Computed values

r2SCAN run on Sc6TeSe (space group Amm2), +3% biaxial strain in the (001) plane finished: volume = 23.4 Å³ per atom
HSE06+D3 run on As2S2Se (space group R3m, No. 160), -1% biaxial strain in the (0001) plane finished: volume = 20.8 Å³ per atom
PET-OMat-S (machine-learned potential) run on Au8Zn2Al intermetallic (space group C2/m, No. 12), -1% biaxial strain in the (100) plane finished: volume = 17.1 Å³ per atom
r2SCAN run on thorium nitride fluoride (ThNF) (space group R-3m, No. 166) finished: volume = 15.7 Å³ per atom
MACE-MPA-0 (machine-learned potential) run on YFeZn5 intermetallic (space group P4/mmm, No. 123) (remark: not the ground state) finished: volume = 18.1 Å³ per atom
HSE06 run on Au4Ag3 intermetallic (space group Immm, No. 71) finished: volume = 17.6 Å³ per atom
r2SCAN run on Mo2P3 (space group C2/m) finished: volume = 15.5 Å³ per atom
MACE-MPA-0 (machine-learned potential) run on AlLaOSe2 (space group P4/nmm, No. 129) finished: volume = 21.2 Å³ per atom
r2SCAN run on Ba2AgAu4Sb3 (barium silver gold antimonide) (space group P-4m2, No. 115) finished: volume = 26.0 Å³ per atom
MACE-MPA-0 (machine-learned potential) run on tetragonal O4V2Zn, +3% biaxial strain in the (100) plane finished: volume = 11.6 Å³ per atom; vs experiment: unstrained O4V2Zn (Fd-3m): volume 10.62 Å³/atom (diffraction)
PET-OMat-S (machine-learned potential) run on Ga6AlPSb6 (space group Imm2) finished: volume = 28.5 Å³ per atom
MEAM (force field) run on Fe5CoNi intermetallic (space group Cm, No. 8), -4.5% biaxial strain in the (100) plane finished: volume = 11.7 Å³ per atom
LDA run on MnNi2Al intermetallic (space group P4/mmm, No. 123) finished: volume = 11.2 Å³ per atom
PET-OMat-S (machine-learned potential) run on HfZr2PdNi3Sb4 (space group Pm), -0.8% biaxial strain in the (001) plane finished: volume = 19.4 Å³ per atom
MACE-MPA-0+D3(BJ) (machine-learned potential) run on 1T-HfSe2 (space group P-3m1), +3% uniaxial strain along [0001] finished: volume = 24.6 Å³ per atom
PET-OMat-S (machine-learned potential) run on CuAl (space group P-6m2) finished: volume = 15.8 Å³ per atom; vs experiment: CuAl (C2/m): volume 14.03 Å³/atom (diffraction)
WC run on Co3Mn2Ru2Ni intermetallic (space group P-4m2, No. 115) finished: volume = 11.3 Å³ per atom
SOGGA run on AgCu3Al3 intermetallic (space group R3m, No. 160) finished: volume = 13.8 Å³ per atom
rMS-RPBEl run on ordered Cd0.5Hg0.5S0.25Te0.75 (space group P3m1, No. 156), +1% biaxial strain in the (0001) plane finished: volume = 33.9 Å³ per atom
PBEsol run on Li2HgGeS2Se2 (space group Fmm2) finished: volume = 22.4 Å³ per atom
PBEsol run on Co2NiIn3 intermetallic (space group P4/mmm, No. 123) finished: volume = 14.7 Å³ per atom
PBEsol run on NbNiGe (niobium nickel germanide) (space group Pnma, No. 62), +1% biaxial strain in the (001) plane finished: volume = 14.1 Å³ per atom
optB88-vdW run on HgTe (space group Pnma) finished: volume = 33.6 Å³ per atom; vs experiment: HgTe (F-43m): volume 34.01 Å³/atom (diffraction)
EAM (force field) run on Ta2CoAl3 (space group R-3m) (remark: doubtful: it relaxed to a cell whose proportions differ from the given one's by over 8%) finished: volume = 16.0 Å³ per atom
r2SCAN+rVV10 run on Sr3PbH2 (space group Cmcm) finished: volume = 27.0 Å³ per atom
r2SCAN run on BIn2N4Sc (space group R3m, No. 160) finished: volume = 13.1 Å³ per atom
r2SCAN+D4 run on C6H8N2O2 (space group P2_1/c, No. 14) finished: volume = 8.5 Å³ per atom; vs experiment: volume 9.31 Å³/atom (293 K, diffraction)
HSE06+D3 run on OsCl4 (space group Cmmm), +2% biaxial strain in the (001) plane finished: volume = 26.2 Å³ per atom
HSE06 run on calcium indium oxide (CaIn2O4) (space group Fd-3m, No. 227) finished: volume = 14.3 Å³ per atom
PET-OMat-S (machine-learned potential) run on chalcopyrite zinc germanium diphosphide, -0.5% biaxial strain in the (110) plane finished: volume = 20.3 Å³ per atom; vs experiment: unstrained ZnGeP2 (I-42d): volume 20.05 Å³/atom (diffraction)
r2SCAN+rVV10 run on Ge2I6Sr (space group C2/m, No. 12), +1% biaxial strain in the (001) plane finished: volume = 39.6 Å³ per atom
r2SCAN run on Co3PtAl4 intermetallic (space group Pmmm, No. 47) finished: volume = 12.1 Å³ per atom